Task: estimate the PET-MAD-S 1.6 (machine-learned potential) result for rhombohedral Tl3SbTe3 (R3m).
Answer: K0 16 GPa

Task: estimate the DFT (PBE) result for Al2WMo (C2/m) (+2% biaxial strain in the (001) plane, other dimensions held).
Answer: DOS within ~0.2 eV of EF 0.537 states/eV per atom and average Fermi velocity 6.110 10⁵ m/s

Q: What does WC give for Co5NiGe3Si3 (Imm2)?
A: The DOS within ~0.4 eV of EF is 0.687 states/eV per atom, the spin polarization near the Fermi level is -26.01 % and the largest local magnetic moment (spin contribution) is 0.533 μB.

Task: estimate the PET-MAD-S 1.6 (machine-learned potential) result for Te-I ((0001)-plane biaxial strain: -0.5%).
Answer: cell volume per atom 36.3 A^3/atom
In experiments on unstrained Te (P3221), the volume is 33.77 Å³/atom (diffraction).

Q: What does DFT-LDA give for tetragonal ordered FeS0.25Te0.75 (I4mm)?
A: The DOS within ~0.2 eV of EF is 0.961 states/eV per atom, the spin polarization near the Fermi level is -14.18 % and the largest local magnetic moment (spin contribution) is 1.700 μB.

Q: What does PBE+D3(BJ) give for cubic ordered CdTe0.75Se0.25 (P-43m) ((111)-plane biaxial strain: +3%) (remark: without LO-TO splitting)?
A: The highest optical phonon frequency at Γ is 160 cm-1.

Task: estimate the r2SCAN+rVV10 result for 2H-WS2 (P6_3/mmc) ((0001)-plane biaxial strain: +1.5%).
Answer: CBM effective mass 0.42 m_e

Q: What does DFT (PBEsol) give for monoclinic SbAs (C2)?
A: The calculated E_gap is 0.00 eV.
In the lab, SbAs (R3m) shows a band gap of 0 eV (metallic, no gap).

Q: What does DFT (PBEsol) give for orthorhombic HfGeSi2O8 (Pmmm)?
A: The E_f is -2.59 eV atom⁻¹.

Task: estimate the PET-OMAD-S (machine-learned potential) result for beta-NaFeO2-type MgSiN2.
Answer: cell volume per atom 10.7 A^3/atom

Q: What does rigid-ion Morse (force field) give for orthorhombic ordered Sn0.25Si0.75O2 (Imm2)?
A: The cell volume per atom is 9.3 A^3/atom.

Q: What does rSCAN give for Ge5Si (P3m1) (+0.75% biaxial strain in the (11-20) plane)?
A: The E_strained − E_unstrained is 1.356 meV per atom and the half-trace of the in-plane stress tensor (compression negative) is 1.315 GPa.